Calculations on rhombohedral Ga₃ScB₄O₁₂ (space group R32) with MACE-MPA-0 (machine-learned potential) yield a formation energy from the elements of -2.47 eV atom⁻¹.
Calculations on CdCl2-type MgCl₂ ((0001)-plane biaxial strain: +3%) with HSE06@PBE yield a calculated energy band gap of 6.52 eV. As measured, unstrained MgCl2 (R-3m) has a band gap of 9.2 eV.
Calculations on α-V₂O₅ (at 0.5 GPa) with r2SCAN+D3(BJ)-ATM (remark: without LO-TO splitting) yield a highest-frequency Γ mode without LO–TO splitting of 1044 1/cm. Measurements on V2O5 (Pmmn) at ambient pressure find a highest zone-centre phonon of 992 cm⁻¹ (Raman spectroscopy).
Calculations on orthorhombic Pd₂GeSi (space group Pmc2₁) with DFT-PBEsol yield a theoretical density of 8.568 g/cm³, an average distance from each atom to its closest neighbor of 2.455 angstrom, a cell length a of 3.494 angstrom, a length of lattice vector b of 6.162 angstrom, a lattice parameter c of 5.646 angstrom and a ⟨d⟩ from the Pd site to its 10 NNs of 2.687 angstrom.
With MACE-MPA-0 (machine-learned potential), we obtain for rhombohedral SnSi₉ (space group R3m) an arithmetic mean of the Voigt and Reuss shear moduli of 39.54 GPa, a VRH-averaged elastic modulus E of 101.7 GPa, an elastic modulus C11 of 137.9 GPa, an elastic modulus C12 of 50.55 GPa, an elastic modulus C13 of 44.71 GPa and an elastic modulus C33 of 159.6 GPa.
With GFN1-xTB (tight binding), we obtain for rhombohedral Co₃IrSi₄ (space group R3) (-1% strain applied along the [0001] axis) (remark: without LO-TO splitting) a highest-frequency Γ mode without LO–TO splitting of 395 1/cm.
Calculations on L10 PtNi (space group P4/mmm) (AFM, alternating (001) planes) with DFT (LDA) yield a density of electronic states g(E) within roughly 0.4 eV on either side of the Fermi level of 1.716 states/eV per atom and a largest single-site spin moment (m_max) of 0.001 μB. Experimentally, Ni0.5Pt0.5 (alloy, Fm-3m) has an ordered moment of 0.28 μB (for Ni, magnetic diffuse neutron scattering).
With PET-OMat-S (machine-learned potential), we obtain for CuPt-ordered GaInAs₂ (+3.6% biaxial (0001) strain at constant perpendicular cell length) a softest optical mode frequency at q = 0 (negative if unstable) of 47.34 1/cm.